Calculated properties

With HISS, we obtain for C18H4F4N4S4 (P-1) (at 1.5 GPa) (remark: doubtful) a CBM effective mass of 1.75 m_0.

Calculations on Ti₃MoAl₂ (P3̄m1) with PBEsol yield an enthalpy of formation of -0.38 eV/atom.

Calculations on AgCuCoSn (Pmmm) (sheared by +4.5% between the [010] and [100] axes) with PET-OMAD-S (machine-learned potential) yield a strain energy of 7.727 meV per atom and a τ of 3.856 GPa.

Calculations on Pb₃Cd₂Se₅ (R3̄m) (under uniaxial strain of -1% in the [112̄0] direction) with r2SCAN yield a harmonic average of the effective mass of holes over crystal directions of 0.295 m_0, a strain energy of 0.553 meV per atom and a longitudinal stress in uniaxial tension (+) or compression (−) of -0.611 GPa.

Calculations on Ta6V2Pd (Immm) (+1.5% uniaxial strain along [010]) with BEEF-vdW yield a DOS within ~0.2 eV of E_F of 0.958 states/eV per atom, a strain energy of 2.274 meV per atom and a longitudinal stress in uniaxial tension (+) or compression (−) of 2.667 GPa.

Calculations on Cu₉NTe₃ (Pm3̄m) with PBEsol yield a mass per unit volume of 8.067 g cm⁻³, an avg. NN distance r_NN of 2.332 Å, a lattice parameter along the a axis of 5.842 Å and a mean radius of the first coordination shell around the copper site of 2.637 Å.

As measured, YbCu2 (Imma) has a volume of 18.22 Å³/atom (diffraction). With PBEsol, we obtain for YbCu2 (Fd-3m) a volume per atom of 15.4 A^3/atom.

Calculations on Mn₅Si₂Al (I4/mmm) (fixed Mn₅Ga₂Al cell) with rVV10 yield a theoretical energy band gap of 0.00 eV.

When BiAgSe2 (P-3m1) is measured, the formation enthalpy is -94.1 kJ/mol (298 K, EMF). Calculations on BiAgSe₂ (P4̄2₁m) with PET-OMat-S+D3(BJ) (machine-learned potential) yield an enthalpy of formation of -0.22 eV/atom.

With PBEsol, we obtain for CaScPd₂As₂ (P3̄m1) (fixed CaLaPd₂As₂ cell) an avg. NN distance r_NN of 2.703 Å and an avg. NN distance at the Sc site (12 neighbors) of 3.048 Å.

Calculations on ScAgLiAl (F4̄3m) with BEEF-vdW yield a lowest zone-centre optic mode frequency (negative when imaginary) of 177.2 cm⁻¹.

With vdW-DF-C09, we obtain for ScBi₂FeO₆ (R3̄) an enthalpy of formation of -1.94 eV/atom.